Computed values

Q: What does DFT (r2SCAN) give for rhombohedral Ba2LaRuO6 (R-3, rhombohedral) (remark: not the ground state)?
A: The largest atomic spin magnetic moment is 1.631 μB.
In the lab, Ba2LaRuO6 (P-1) shows an ordered moment of 1.96 μB (powder, for Ru, neutron diffraction).

Task: estimate the PET-OMat-S (machine-learned potential) result for monoclinic Ru3MnO8 (C2/m, monoclinic) ((001) biaxial strain, ε∥ = +3%, ε⊥ = 0).
Answer: E_strained − E_unstrained 25.25 meV per atom and average in-plane stress (tensile positive) 11.70 GPa

Q: What does PET-MAD-S 1.6 (machine-learned potential) give for monoclinic PbSO3 (P2_1/m, monoclinic)?
A: The V/N is 15 Å³ per atom.
Experimentally, it has a volume of 14.77 Å³/atom (diffraction).

Task: estimate the SevenNet-l3i5 (machine-learned potential) result for tetragonal PdNiGe (P4/nmm, tetragonal).
Answer: formation energy from the elements -0.5 eV atom⁻¹

Q: What does SevenNet-0 (machine-learned potential) give for hexagonal Ti2Mo2C3Si (P6_3/mmc, hexagonal)?
A: The bulk modulus is 221 GPa.

Q: What does PET-MAD-S 1.6 (machine-learned potential) give for orthorhombic TiTaW6 (Pmmm, orthorhombic) (+1.6% biaxial strain parallel to (001))?
A: The V/N is 16 Å³ per atom.

Task: estimate the DFT (r2SCAN) result for trigonal Al3PAs2 (P3m1, trigonal) (same cell size and shape as Ga3PAs2).
Answer: calculated band gap 1.7 eV

Q: What does DFT-PBEsol give for orthorhombic Co2TiAg (Pmm2, orthorhombic)?
A: The formation energy from the elements is 0.1 eV atom⁻¹.

Q: What does DFT-PBEsol give for YSc2In2N5 (Imm2)?
A: The bulk modulus is 187 GPa.

Q: What does MACE-MPA-0 (machine-learned potential) give for rock-salt ScN (Fm-3m)?
A: The polycrystalline longitudinal sound velocity is 9.839 km s⁻¹, the polycrystalline transverse sound velocity is 6.218 km s⁻¹ and the Debye temperature from elastic wave velocities is 901.9 K.
Experimentally, it has a Debye temperature of 721 K.

Q: What does SevenNet-l3i5 (machine-learned potential) give for orthorhombic TiCoNiSi6 (Imm2, orthorhombic)?
A: The V/N is 14 Å³ per atom.

Task: estimate the DFT-PBEsol result for trigonal Cr4Sn2CN (P-3m1, trigonal).
Answer: magnetic moment per atom 0.4 μB/atom